Y6PtZn5 [Cmmm], (010) surface, 14.9 Å film | HSE06 hybrid DFT | density of states N(E) averaged over approximately EF ± 0.2 eV 0.501 states/eV per atom
MgIrGe(1 0 0) surface [P4/nmm], 6.1 Å film | DFT (PBEsol) | work function 4.36 eV
TiIrGe [P-6m2], Sb(Ge) center, 1 in 12 | r2SCAN meta-GGA | lattice parameter a 4.273 Å | lattice parameter c 2.875 Å | average of the 3 shortest interatomic distances from the doping site 2.582 Å | volume change per atom 1.279 %
SbTeSe(1 0 0) surface [C2/m], 18.8 Å film | HSE06 hybrid DFT (remark: doubtful) | work function 5.55 eV
ZrSnTe3S, isolated sheet | HSE12s (remark: doubtful: this k-mesh is coarse for a metal) | work function 5.39 eV
Ga3AlP2Sb2 [Pmm2] | r2SCAN+D3(BJ) | E_f -0.32 eV/atom
La4ZnAl2(10-11) surface [R-3m], 13.4 Å film | mBEEF (remark: doubtful: it includes the strain energy of another functional's geometry) | γ_surf 0.86 J/m2
ScNi2B [P3_212], Pt(Ni) center, 1 in 18 | BLYP (remark: doubtful: it includes the strain energy of another functional's geometry) | substitutional energy -0.72 eV
reidite (ZrSiO4) [I41/a], K substituting for Zr, 1 in 4 | HSE06 hybrid DFT | computed width of the largest electronic gap close to EF 3.570 eV | computed gap between the highest occupied and lowest unoccupied levels 0.136 eV | cell spin magnetic moment 3 Bohr magnetons | highest spin magnetic moment among all atomic sites 0.438 Bohr magnetons [experimental value: undoped ZrSiO4 (I41/amd): band gap 7.1 eV (estimate from synchrotron-excited luminescence spectra)]
KGeTe3(0 0 1) surface [P-1], 13.0 Å film | DFT-LDA | computed Eg^dir 0.662 eV
Pd7SnGe2 [I4/mmm] | r2SCAN meta-GGA | density of states N(E) averaged over approximately EF ± 0.2 eV 0.349 states/eV per atom
YbCuAl2 [C2/m], neutral V(Al) center, 36-atom cell, from the pure elements | r2SCAN meta-GGA (remark: doubtful: it includes the strain energy of another functional's geometry) | ΔEf 1.54 eV